compound  symmetry  functional  result  observed
K3CoS3  C2/m  r²SCAN  magnetic moment 0.0 μ_B/atom  -
K₂BaGe₄  R3m  r²SCAN  formation energy per atom -0.4 eV per atom  -
KVTcO₅  C2/c  r²SCAN  computed band gap 0.5 eV  -
CsLaS₂  P6₃/mmc  r²SCAN+rVV10  formation energy per atom -2.2 eV per atom  -
ThOS  P4/nmm  DD-RSH-CAM with spin-orbit coupling  computed band gap 2.1 eV  optical gap = 2.22 eV (at an unstated temperature, by optical absorption, on a single crystal)
LiRh2In  Fm-3m  r²SCAN  magnetic moment 0.0 μ_B/atom  -
rock-salt RbI  -  DD-r²SCANH with spin-orbit coupling  computed band gap 6.2 eV  band gap = 6.1 eV (rocksalt)
Tl2CuCoCl6  I4/m  r²SCAN+U  atomic volume 24 Å³ per atom  -